## tetragonal PtSr₂H₄ [No. 139], biaxially strained by +2% in the (001) plane, cell otherwise fixed
SevenNet-l3i5 (machine-learned potential) results
remark: without LO-TO splitting
maximum zone-center phonon frequency (no LO-TO splitting): 2083 cm-1

## orthorhombic Nb₆TiZr₂ [No. 69], under 3 GPa
PET-MAD-S 1.6 (machine-learned potential) results
remark: without LO-TO splitting
maximum zone-center phonon frequency (no LO-TO splitting): 182 cm-1

## tetragonal VNb₂HfC₄ [No. 139]
PET-MAD-S 1.6 (machine-learned potential) results
remark: without LO-TO splitting
maximum zone-center phonon frequency (no LO-TO splitting): 653 cm-1

## Ag3BiSe4 [P-43m]
PBEsol results
remark: without LO-TO splitting
maximum zone-center phonon frequency (no LO-TO splitting): 174 cm-1

## trigonal ZnCdSSe [No. 156], biaxially strained by -2.4% in the (0001) plane, cell otherwise fixed
HSE06 results
remark: without LO-TO splitting
maximum zone-center phonon frequency (no LO-TO splitting): 347 cm-1

## orthorhombic NbTa₂K₃O₉ [No. 65]
PBEsol results
remark: without LO-TO splitting
maximum zone-center phonon frequency (no LO-TO splitting): 863 cm-1

## tetragonal CuLi₂ [No. 139]
HSE06 results
remark: without LO-TO splitting
maximum zone-center phonon frequency (no LO-TO splitting): 338 cm-1

## monoclinic Sr₂N₂H [No. 15]
r2SCAN results
remark: without LO-TO splitting
maximum zone-center phonon frequency (no LO-TO splitting): 1256 cm-1

## orthorhombic GaNi₂Sc₂ [No. 71]
PBEsol results
remark: without LO-TO splitting
maximum zone-center phonon frequency (no LO-TO splitting): 270 cm-1

## tetragonal CdCN₂ [No. 122], ε_biax = +1.5% in the (100) plane
PBEsol results
remark: without LO-TO splitting
maximum zone-center phonon frequency (no LO-TO splitting): 2056 cm-1

## orthorhombic Au₂Cs₃I [No. 71], under uniaxial strain of -3% in the [001] direction, other dimensions fixed
PBEsol results
remark: without LO-TO splitting
maximum zone-center phonon frequency (no LO-TO splitting): 85 cm-1

## beta-Y₂Si₂O₇ [No. 12], ε_biax = -0.75% in the (100) plane
PBEsol results
remark: without LO-TO splitting
maximum zone-center phonon frequency (no LO-TO splitting): 1054 cm-1

## rhombohedral BiMg₂SbO₆ [No. 148]
r2SCAN results
remark: without LO-TO splitting
maximum zone-center phonon frequency (no LO-TO splitting): 664 cm-1

## CsZn2GaSe4 [I222]
PBEsol results
remark: without LO-TO splitting
maximum zone-center phonon frequency (no LO-TO splitting): 335 cm-1

## V2Te [P4/nmm]
rVV10 results
remark: without LO-TO splitting
maximum zone-center phonon frequency (no LO-TO splitting): 298 cm-1

## rhombohedral Be₂FrBO₃F₂ [No. 155], ε_biax = +1% in the (0001) plane
PBEsol results
remark: without LO-TO splitting
maximum zone-center phonon frequency (no LO-TO splitting): 1258 cm-1

## monoclinic SbSBr [No. 12]
r2SCAN+D3(BJ) results
remark: without LO-TO splitting
maximum zone-center phonon frequency (no LO-TO splitting): 323 cm-1

## C16 NiZr₂, uniaxial [110] strain of +0.75%
PBEsol results
remark: without LO-TO splitting
maximum zone-center phonon frequency (no LO-TO splitting): 227 cm-1

## trigonal PbHf₂Ca₃O₉ [No. 164]
SevenNet-l3i5 (machine-learned potential) results
remark: without LO-TO splitting
maximum zone-center phonon frequency (no LO-TO splitting): 839 cm-1

## CsHS [P21/m]
PBEsol results
remark: without LO-TO splitting
maximum zone-center phonon frequency (no LO-TO splitting): 2571 cm-1

## orthorhombic ZnHg₃Te₄ [No. 38], under 1 GPa
Stillinger-Weber (force field) results
remark: without LO-TO splitting
maximum zone-center phonon frequency (no LO-TO splitting): 259 cm-1

## delta′-NbN [P63/mmc], +1.5% uniaxial strain along [1-100]
PBEsol results
remark: without LO-TO splitting
maximum zone-center phonon frequency (no LO-TO splitting): 656 cm-1

## tetragonal Al₄InSb₅ [No. 82]
r2SCAN results
remark: without LO-TO splitting
maximum zone-center phonon frequency (no LO-TO splitting): 310 cm-1

## CoW [Pm-3m]
LDA results
remark: not the ground state; doubtful: the cells may be in different spin or electronic states, so their differences needn't come from the stated change; without LO-TO splitting
maximum zone-center phonon frequency (no LO-TO splitting): 30 cm-1

## RuRh2Pt [I-4m2], +1.5% uniaxial strain along [001]
PBEsol results
remark: without LO-TO splitting
maximum zone-center phonon frequency (no LO-TO splitting): 214 cm-1

## orthorhombic Ta₃N₅ [No. 63]
PBEsol results
remark: without LO-TO splitting
maximum zone-center phonon frequency (no LO-TO splitting): 884 cm-1
measured: Ta3N5 (orthorhombic Ta3N5, Cmcm): highest zone-centre phonon 910 cm⁻¹ (film, 300 K, Raman spectroscopy)

## tetragonal SnCd₂SiP₄ [No. 121], lattice fixed to that of Cd₂SnSiAs₄
r2SCAN results
remark: without LO-TO splitting
maximum zone-center phonon frequency (no LO-TO splitting): 404 cm-1

## Zn2GaPN4 [I-4], +2% biaxial strain in the (001) plane
PBEsol results
remark: without LO-TO splitting
maximum zone-center phonon frequency (no LO-TO splitting): 851 cm-1

## tetragonal Ga₂NiCuCa [No. 119]
SevenNet-l3i5 (machine-learned potential) results
remark: without LO-TO splitting
maximum zone-center phonon frequency (no LO-TO splitting): 225 cm-1

## trigonal Ca₂NH [No. 164]
r2SCAN results
remark: without LO-TO splitting
maximum zone-center phonon frequency (no LO-TO splitting): 785 cm-1

## orthorhombic VLi₃Se₂Te₂ [No. 35], lattice fixed to that of Li₃NbSe₂Te₂
MACE-MPA-0 (machine-learned potential) results
remark: without LO-TO splitting
maximum zone-center phonon frequency (no LO-TO splitting): 398 cm-1

## monoclinic Ga₂Ag₂SeSTe₂ [No. 5], ε_biax = +0.5% in the (001) plane
r2SCAN results
remark: without LO-TO splitting
maximum zone-center phonon frequency (no LO-TO splitting): 316 cm-1